First-principles data

PBEsol gives Sn$_{3}$WN$_{6}$ [Cmc2$_{1}$] (remark: doubtful) an orientationally averaged effective hole mass (harmonic average) of 0.860 m₀.
HSE06+BSE predicts that Ba2Si3O8 [C2/m] has a refractive index at 589 nm including excitonic effects of 1.890. Experiment gives Ba2Si3O8 (P21/c) a refractive index of 1.617 (powder, at 656 nm, least principal value, immersion).
mBEEF predicts that Mn$_{2}$CoAuSb$_{2}$ [P-4m2] has a volume per atom of 19 Å^3/atom.
r2SCAN predicts that Fe2Se3 [R-3c] has a density of states within about 0.2 eV of the Fermi energy of 0.516 states/eV per atom.
PBEsol gives Mo$_{15}$Sn$_{2}$Se$_{19}$ [R-3c] ((0001) biaxial strain, ε = -1%) a volume per atom of 21 Å^3/atom.
r2SCAN+SOC predicts that Ta$_{3}$Cr$_{2}$Mo$_{4}$ [P-3m1] (+1.5% uniaxial deformation along [1-100]) has a density of states within about 0.2 eV of the Fermi energy of 0.562 states/eV per atom.
BEEF-vdW predicts that Zr$_{3}$Br$_{2}$Cl$_{4}$ [P3m1] has a volume per atom of 25 Å^3/atom.
r2SCAN predicts that Zr$_{2}$SnSSe$_{5}$ [Cm] ((001) biaxial strain, ε = -0.8%) has a calculated min. direct gap of 0.613 eV.
LDA gives VSn$_{3}$SSe$_{7}$ [P3m1] a net magnetic moment μ of 0.1 μB per atom.
HSE06 predicts that Ba3PbO4 [Cmmm] has a volume per atom of 20 Å^3/atom.
PBEsol gives Ni$_{2}$AgRu$_{4}$ [Imm2] a ΔH$_{f}$ of 0.2 eV/atom.
rigid-ion Morse (force field) predicts that cubic perovskite BaSiO3 [Pm-3m] has a polycrystalline longitudinal sound velocity of 6.946 km/s, a transverse sound velocity v$_{t}$ of the polycrystalline aggregate of 3.508 km/s and a θ$_{D}$^el of 521.1 K.
LDA gives Mg$_{2}$MnSe$_{3}$ [Imm2] (spin-parallel state) a maximum site-projected spin moment of 4.098 μB.
PET-OMAD-S (machine-learned potential) gives NbTaAl [P63/mmc] a C$_{44}$ of 42.01 GPa, a VRH Poisson's ratio of 0.332, a polycrystalline longitudinal sound velocity of 5.012 km/s, a transverse sound velocity v$_{t}$ of the polycrystalline aggregate of 2.516 km/s and a θ$_{D}$^el of 327.9 K.
PBEsol gives Au$_{2}$Al$_{2}$C$_{3}$ [R3m] (at p = 3 GPa) (remark: doubtful: the average over energy may be far from the value at the Fermi level itself, and can even change the other way) a density of states within about 0.2 eV of the Fermi energy of 0.415 states/eV per atom.
BEEF-vdW predicts that Li$_{2}$SnS$_{2}$Se [Cmc2$_{1}$] has a volume per atom of 24 Å^3/atom.
r2SCAN+D3(BJ) gives Ti$_{2}$S$_{3}$Se [P3m1] a volume per atom of 20 Å^3/atom.
G0W0+BSE predicts that SiC$_{2}$N$_{4}$ [Pn-3m] ((111) biaxial strain, ε = +1.2%) has a ground-state direct-exciton binding energy of 2.060 eV.
SevenNet-l3i5 (machine-learned potential) gives V$_{2}$Ru [P-3m1] a volume per atom of 13 Å^3/atom.
r2SCAN predicts that Ca$_{2}$N$_{2}$S [C2/c] (at p = 8 GPa) has a distance from nitrogen to the furthest atom in its first coordination sphere of 1.237 Å and a relative volume change of -10.75 %.
HSE06 predicts that B$_{3}$P$_{2}$As [Pmm2] (at p = 8 GPa) has a calculated min. direct gap of 2.003 eV.
HSE06 predicts that CuAgC4N6 [Amm2] (+2% biaxial strain in the (001) plane) has a calculated band gap of 3.7 eV.
PBEsol predicts that Mg2CdZnS4 [P3m1] has an orientationally averaged effective hole mass (harmonic average) of 0.619 m₀.
WC gives Li$_{2}$MgSnTe$_{4}$ [I-4] (remark: without LO-TO splitting) a highest phonon wavenumber at q = 0 (without LO–TO splitting) of 344 1/cm.